compound & space group & case & method & mean atomic volume [Å³ per atom] & expt. \\
\hline
potassium telluride (K2Te) & Fm-3m, no. 225 & external pressure of 1.5 GPa & revTPSS & 42.5 & K2Te (Fm-3m) at ambient pressure: volume = 45.15 Å³/atom (diffraction) \\